Compound	Space group	System	Functional	Result	experiment
SnSi5C6	R3, rhombohedral	-	GFN1-xTB (tight binding)	volume 11.6 Å³/atom	-
Hf2FeN	P63/mmc, hexagonal	-	PBEsol+SOC	density of states within about 0.2 eV of the Fermi level 0.434 states/eV per atom; largest spin moment on one atom 0.988 μB; largest orbital moment on one atom, in size 0.009 μB	-
Sr3WO6	C2/m	-	HSE	mean electron mass 0.92 m_e	-
Mo2Co	I4/mcm, tetragonal	-2.25% [110] uniaxial strain, lateral dimensions fixed	EAM (force field)	energy relative to the unstrained cell 10.67 meV/atom; uniaxial stress, positive in tension -10.78 GPa	-
μ-Nb6Fe7	R-3m, rhombohedral	-	r²SCAN	net moment 1.12 μB/atom	-
SrCu6F8	R-3	+1.5% biaxial strain in the (0001) plane	GGA-PBEsol	volume 12.4 Å³/atom	-
Ba3As2Sb	P-62m, hexagonal	(10-10) plane strained biaxially by -3.6%, remaining dimensions unchanged	HSE	calculated band gap 0.79 eV	-
HfS2	P-3m1, trigonal	lattice fixed to that of HfSe2	HSE	calculated band gap 2.27 eV	unstrained HfS2 (CdI2-type layered hexagonal, P-3m1): band gap = 2.01 eV (single crystal, 300 K, optical absorption)